Simulation summary

orthorhombic ordered Mg$_{0.75}$Zn$_{0.25}$O (space group Cmmm, #65)
functional: HSE06
mean atomic volume: 9.4 Å^3/atom

Cs8SeSTe2 (space group #10)
functional: PET-OMat-S (machine-learned potential)
incompressibility: 11 GPa

InSbSSe2 (space group P3m1), +1% uniaxial strain along [11-20]
functional: r²SCAN+D3(BJ)
average Poisson strain: -0.319 %

trigonal Na$_{2}$O (space group P-3m1, #164)
functional: MACE-MPA-0 (machine-learned potential)
formation energy per atom: -1.18 eV atom⁻¹
experiment: Na2O (Fm-3m): formation enthalpy = -1.431 eV/atom (298.15 K)

tetragonal HfAgSi$_{2}$ (space group P4/nmm, #129)
functional: SevenNet-l3i5 (machine-learned potential)
incompressibility: 122 GPa

monoclinic Cs$_{2}$UO$_{2}$Cl$_{4}$ (space group C2/m, #12), under biaxial strain of +4.5% in the (010) plane, other dimensions fixed
functional: r²SCAN
remark: without LO-TO splitting
maximum zone-center phonon frequency (no LO-TO splitting): 909 cm-1
experiment: unstrained Cs2UO2Cl4 (C2/m): highest zone-centre phonon = 922 cm⁻¹ (infrared spectroscopy)

rhombohedral ordered Mg$_{0.25}$Hg$_{0.75}$S (space group R3m, #160), (0001) biaxial strain, ε = +2.4%
functional: GW (G0W0 from r²SCAN)
calculated minimum direct band gap: 0.665 eV

tetragonal InAlB$_{2}$N$_{4}$ (space group I-42m, #121)
functional: HSE06
mean atomic volume: 8.9 Å^3/atom